Calculated properties

formula, symmetry, measured, functional, remark, result
TiCu2Rb2S4, P4_2/mcm, "a = 5.605, c = 13.154 Å (153 K, X-ray diffraction)", B3LYP, -, cell parameter a 5.757 Å; c lattice constant 13.580 Å
epsilon-cobalt monosilicide, -, -, optB88-vdW, -, spin magnetic moment of Co 0.00 Bohr magnetons
AlTa4C3 MAX phase, -, "highest zone-centre phonon 685 cm⁻¹ (α, highest Raman-active mode, E1g, Raman spectroscopy)", optB88-vdW, without LO-TO splitting, ω_max(Γ) 668 1/cm
phenakite-type FLiBe, -, "a = 13.19, c = 8.87 Å (H1_3 type)", r2SCANh, -, cell parameter a 13.232 Å; c lattice constant 8.839 Å